Calculated properties

Q: What does PET-MAD-S 1.6 (machine-learned potential) give for rhombohedral Al<sub>4</sub>Sb<sub>3</sub>As (space group R-3m) (at 1.5 GPa) (remark: without LO-TO splitting)?
A: The top optical phonon is 280 cm⁻¹.

Q: What does LDA give for α-NaFeO2-type HfSrN<sub>2</sub> (space group R-3m) (remark: without LO-TO splitting)?
A: The top optical phonon is 622 cm⁻¹.

Q: What does r2SCAN give for cubic GaCuC<sub>4</sub>N<sub>4</sub> (space group P-43m) (+1.5% uniaxial strain along [111]) (remark: without LO-TO splitting)?
A: The top optical phonon is 2283 cm⁻¹.

Task: estimate the r2SCAN result for rhombohedral aluminum gallium arsenide (Al<sub>2</sub>GaAs<sub>3</sub>) (space group R3) (remark: without LO-TO splitting).
Answer: top optical phonon 362 cm⁻¹

Task: estimate the SevenNet-0 (machine-learned potential) result for tetragonal Hf-Zr-Zn-In compound HfZrZnIn (space group I4/mmm) (at 15 GPa) (remark: without LO-TO splitting).
Answer: top optical phonon 223 cm⁻¹

Q: What does HSE06 give for trigonal Ag-In compound Ag<sub>2</sub>In<sub>3</sub> (space group P-3m1) (remark: without LO-TO splitting)?
A: The top optical phonon is 133 cm⁻¹.

Task: estimate the rVV10 result for monoclinic indium aluminum sulfide (In<sub>3</sub>AlS<sub>6</sub>) (space group Cm) (at 4 GPa) (remark: without LO-TO splitting).
Answer: top optical phonon 522 cm⁻¹

Q: What does PBEsol+D3(BJ)-ATM give for tetradymite-type Sb<sub>2</sub>SeTe<sub>2</sub> (at 2 GPa) (remark: without LO-TO splitting)?
A: The top optical phonon is 186 cm⁻¹.
In the lab, Sb2SeTe2 (rhombohedral tetradymite-type, R-3m) at ambient pressure shows a highest zone-centre phonon of 168 cm⁻¹ (300 K, polarised micro-Raman).

Task: estimate the r2SCAN result for monoclinic Si<sub>4</sub>GeSn<sub>3</sub> (space group Cm) (remark: without LO-TO splitting).
Answer: top optical phonon 418 cm⁻¹

Task: estimate the LDA result for beta′-ZnAu (remark: without LO-TO splitting).
Answer: top optical phonon 148 cm⁻¹

Q: What does PET-OMAD-S (machine-learned potential) give for anti-CdCl2-type Y<sub>2</sub>C (remark: without LO-TO splitting)?
A: The top optical phonon is 407 cm⁻¹.

Task: estimate the PBEsol result for tetragonal lithium indium gallium selenide (Li<sub>2</sub>InGaSe<sub>4</sub>) (space group I-4) (remark: without LO-TO splitting).
Answer: top optical phonon 357 cm⁻¹

Task: estimate the PBEsol result for C15 Cr<sub>2</sub>Nb (space group Fd-3m) (+1.6% uniaxial strain along [001], other dimensions held) (remark: without LO-TO splitting).
Answer: top optical phonon 403 cm⁻¹

Q: What does PBEsol give for MgHg3ZnTe5 (space group R3m) (+2.4% uniaxial strain along [11-20]) (remark: without LO-TO splitting)?
A: The top optical phonon is 256 cm⁻¹.

Task: estimate the PBEsol result for tetragonal zinc beryllium telluride (Zn<sub>2</sub>Be<sub>3</sub>Te<sub>5</sub>) (space group I-4m2) (remark: without LO-TO splitting).
Answer: top optical phonon 501 cm⁻¹

Task: estimate the MACE-MPA-0 (machine-learned potential) result for L12-ordered PtFe<sub>3</sub> (remark: without LO-TO splitting).
Answer: top optical phonon 211 cm⁻¹

Task: estimate the PBEsol result for ilmenite-type ZnSnO3 (space group R-3) (+3% biaxial strain in the (0001) plane, other dimensions held) (remark: without LO-TO splitting).
Answer: top optical phonon 558 cm⁻¹

Task: estimate the r2SCAN result for orthorhombic SnSiO<sub>4</sub> (space group Cmmm) (+1% uniaxial strain along [001]) (remark: without LO-TO splitting).
Answer: top optical phonon 857 cm⁻¹

Task: estimate the PBEsol result for CsCl-type AlRh (-3% biaxial strain in the (110) plane) (remark: without LO-TO splitting).
Answer: top optical phonon 354 cm⁻¹

Task: estimate the PBEsol result for orthorhombic tungsten zirconium oxide (WZrO<sub>4</sub>) (space group Imm2) (remark: without LO-TO splitting).
Answer: top optical phonon 819 cm⁻¹

Task: estimate the PET-MAD-S 1.6 (machine-learned potential) result for trigonal zirconium carbide (Zr<sub>3</sub>C<sub>2</sub>) (space group P-3m1) (remark: without LO-TO splitting).
Answer: top optical phonon 572 cm⁻¹

Q: What does rVV10 give for monoclinic Sn<sub>5</sub>SiAs<sub>6</sub> (space group Cm) (remark: without LO-TO splitting)?
A: The top optical phonon is 348 cm⁻¹.

Task: estimate the PBEsol result for tetragonal ZrOTe (space group P4/nmm) (remark: without LO-TO splitting).
Answer: top optical phonon 541 cm⁻¹

Q: What does r²SCAN+D3(BJ) give for monoclinic Sn<sub>3</sub>S<sub>4</sub>Se<sub>2</sub> (space group C2/m) (-4.5% uniaxial strain along [010]) (remark: without LO-TO splitting)?
A: The top optical phonon is 341 cm⁻¹.